First-principles data

| crystal | symmetry | system | theory | remark | result | experimental value |
|---|---|---|---|---|---|---|
| rhombohedral CdHg3Se3Te | R3m | neutral point defect V_{Cd}, 32-atom supercell, elemental reference states | SevenNet-l3i5 (machine-learned potential) | - | defect formation enthalpy ΔH_f 1.8 eV | - |
| orthorhombic Zn3Hg2Se2Te3 | Imm2 | - | Stillinger-Weber (force field) | - | transverse wave speed c_T in a polycrystalline solid 1.784 km s⁻¹; elastic-constant Debye temperature T_D 196.5 K | - |
| tetragonal ScTi4Ir5 | P4/mmm | (1 0 1) slab, 8.7 Å thick film | r2SCAN+SOC | doubtful | density of states N(E) averaged over approximately E_F ± 0.2 eV 0.675 states/eV per atom | - |
| NiC2O4 | P21/c | Pt substituting for Ni, 1 in 4 | r2SCAN+rVV10 | not the ground state | M_tot per cell 6 μB; highest spin magnetic moment among all atomic sites 1.702 μB | - |
| avogadrite (potassium tetrafluoroborate) | Pnma | - | r²SCAN | - | formation enthalpy -3.3 eV atom⁻¹ | formation enthalpy = -1884 kJ/mol (298 K, solution calorimetry in hydrofluoric acid) |
| CrMn2Ga | Fm-3m | neutral Mn-on-Cr antisite, 32-atom cell, from the pure elements | r²SCAN | doubtful: the cell isn't fully relaxed | defect formation enthalpy ΔH_f -4.6 eV | - |
| trigonal CsMnVCl6 | P312 | (11-20) slab, 6.3 Å thick film | WC | - | highest spin magnetic moment among all atomic sites 4.585 μB | - |
| HfTiVSe6 | - | neutral point defect Vac_{Se} (next to 1 Hf and 2 Ti) in a sheet, 27 atoms per supercell | HSE06 | - | spin polarization near the Fermi level 54.07 %; M_tot per cell 5.002 μB; highest spin magnetic moment among all atomic sites 1.924 μB | - |
| triclinic W2MoCrC3N | P1 | - | PBEsol | - | mean nearest-neighbour (NN) distance of carbon for a coordination number of 6 2.149 Å | - |
| delta1-molybdenum mononitride | - | - | r²SCAN | - | mean atomic volume 10 Å³/atom | MoN (P63mc): volume = 10.01 Å³/atom (diffraction) |
| rhombohedral double perovskite Ba2BiTaO6 | - | point defect Ag_{Bi}, 1 in every 4 substituted | TASK | doubtful: the moment doesn't fit the electron count, so bands are partly filled on this k-mesh | M_tot per cell 1.408 μB; highest spin magnetic moment among all atomic sites 0.463 μB | - |
| BaRhIn2 | - | (001)-oriented film, ~8 Å thick, outermost In replaced by Ga | LDA | - | theoretical electronic band gap 0.0 eV | - |
| TiTaCo4Pt2 | Pmm2 | neutral Co vacancy (site 1 of 4), 32-atom cell | r²SCAN | doubtful | density of states N(E) averaged over approximately E_F ± 0.4 eV 0.500 states/eV per atom; spin polarization near the Fermi level -57.28 %; M_tot per cell 10.03 μB; highest spin magnetic moment among all atomic sites 1.542 μB | - |
| monoclinic Mo3S2Se4 | Cm | ultrathin sheet, layer number N = 1 | r²SCAN | - | hole effective mass (harmonic mean over directions) 0.604 m₀ | - |
| IrRhAl4 | - | (010)-oriented film, thickness ≈ 7 Å, indices referred to the ordered cell, Co substituted for the outermost Al | r²SCAN | - | net magnetization 0.8 Bohr magnetons per atom | - |
| rhombohedral HgZn4Te5 | R3m | - | PBEsol | without LO-TO splitting | maximum zone-center phonon frequency (no LO-TO splitting) 195 cm⁻¹ | - |